AlP3O9 (P-3c1): calculated and measured properties

Volume: calculated: r²SCAN+rVV10 12.17 Å³/atom; r²SCAN 12.34 Å³/atom | lab: 12.20 Å³/atom (293 K, diffraction)